Calculations on the Ti4CN3(110) surface in P4/mmm (4.3 Å slab) with PBE yield a density of states within about 0.2 eV of the Fermi energy of 0.495 states/eV per atom.
Calculations on ferroelectric lithium metaniobate in R3c with PBE yield a C44 of 47.72 GPa, a Poisson's ratio (Voigt–Reuss–Hill average) of 0.270, a longitudinal sound velocity vl (polycrystalline) of 6.317 km/s, a transverse sound velocity vt of the polycrystalline aggregate of 3.546 km/s and a Debye temperature derived from elastic moduli of 530.3 K. In experiments on it, the C44 is 60 GPa (trigonal, 298 K), the Poisson's ratio is 0.25, the longitudinal speed of sound is 6.6 km/s (single crystal), the transverse speed of sound is 3.777 km/s (trigonal, single crystal, 293 K, Hill average of single-crystal constants, adiabatic, resonance) and the Debye temperature is 572.2 K (298 K, from elastic constants, Hill average from single-crystal elastic constants, ultrasonic pulse).
Calculations on a neutral nitrogen vacancy defect (next to 1 Ge and 2 Si) in GeSi5N8 in I-4 (28 atoms/cell) with LDA yield an average nearest-neighbor outward relaxation at the defect site of -0.093 Å and a largest displacement magnitude among host-lattice atoms of 0.345 Å.
Calculations on substitutional chlorine on the selenium site in a sheet of HfNbSeSTe2 (1 of 6 replaced) with PBEsol yield a density of states within about 0.4 eV of the Fermi energy of 0.401 states/eV per atom.
Calculations on the Sn2GeSeTe2(11-20) surface in P3m1 (8.5 Å slab) with PBEsol yield an avg. NN distance rNN of 2.775 Å, a distance between the top and bottom atomic planes of the slab of 6.746 Å and a shortest interatomic contact of 2.567 Å.
Calculations on Bi substituting for Nb (site 2 of 2) in TaNb3N4 in Imm2 (16.7% Bi) with r²SCAN (remark: doubtful: the average over energy may be far from the value at the Fermi level itself, and can even change the other way) yield a density of states within about 0.4 eV of the Fermi energy of 0.217 states/eV per atom.
With PBE, we obtain for Co4AgPd3 in R-3m a density of states within about 0.4 eV of the Fermi energy of 1.151 states/eV per atom, a spin polarization near EF of -73.65 % and a max. atomic spin moment ms of 1.877 Bohr magnetons.
Calculations on the rock-salt scandium monophosphide(001) surface in Fm-3m (10.5 Å slab) with vdW-DF-cx yield a vacuum work function of 4.35 eV.
With PBEsol, we obtain for substitutional selenium on the arsenic site in Al5P4As in R3m (1 of 4 replaced) (remark: doubtful: it includes the strain energy of another functional's geometry) a substitution energy E_sub of 0.09 eV.
Calculations on BiAsF10 in P4/m with PBE+D3(BJ) yield a me* of 1.28 m_0.
Calculations on substitutional germanium on the antimony site (site 5 of 5) in Ga3In2Sb5 in R3m (x_Ge = 20%) with PBEsol yield a density of states within about 0.4 eV of the Fermi energy of 0.249 states/eV per atom.
With PBE+D3, we obtain for the zinc-blende indium monoantimonide(110) surface (9.4 Å slab) an EA of 3.64 eV. Experimentally, it has an electron affinity of 4.59 eV (single crystal, (110) face, photoelectric threshold minus gap).
With r²SCAN, we obtain for a neutral S-on-Re antisite in MoRe3S4Te4 in R3m (48-atom cell) an average nearest-neighbor outward relaxation at the defect site of -0.132 Å and a largest displacement magnitude among host-lattice atoms of 0.226 Å.
With PBEsol+D3, we obtain for the LiBC5(010) surface in Amm2 (11.5 Å slab) a calculated bandgap energy of 0.28 eV.
Calculations on SnSSe in P63mc with LDA yield an atomic volume of 22.9 Å^3/atom.
With r²SCAN+rVV10, we obtain for Cs2AgAuO2 in Fmmm an atomic volume of 26.1 Å^3/atom.
Calculations on substitutional nitrogen on the carbon site in dititanium carbide in I41/amd (1 of 8 replaced) with PBEsol yield a substitution energy E_sub of -2.25 eV.
With PBE, we obtain for Hf3ZrS8 in C2/m a calculated widest band gap in the vicinity of the Fermi level of 0.812 eV and a calculated energy gap between occupied and unoccupied states of 0.812 eV.
With HSE06+D3(BJ), we obtain for the Cd2SSe(11-20) surface in P3m1 (8.6 Å slab) a VBM depth below vacuum of 6.59 eV.
With PBE+D3(BJ), we obtain for WTeSe in C2/m an avg. interlayer spacing of 6.726 Å.
With PBE, we obtain for the AuCuSn2(010) surface in Imm2 (10.7 Å slab) a density of states within about 0.2 eV of the Fermi energy of 0.535 states/eV per atom.
Calculations on Ti2SiGe in C2/m with r²SCAN yield a density of states within about 0.4 eV of the Fermi energy of 0.533 states/eV per atom.
Calculations on neutral tin on the magnesium site in Mg4SnSiO8 in F-43m (28-atom simulation cell, with respect to the elemental phases) with revTPSS (remark: doubtful: it includes the strain energy of another functional's geometry) yield an energy of formation of 5.48 eV.
Calculations on marcasite-type ruthenium diantimonide with r²SCAN yield an E_f of -0.29 eV/atom. Measurements on RuSb2 (Pnnm) find a formation enthalpy of -50.4 kJ/mol (give or take 0.016, by direct synthesis calorimetry).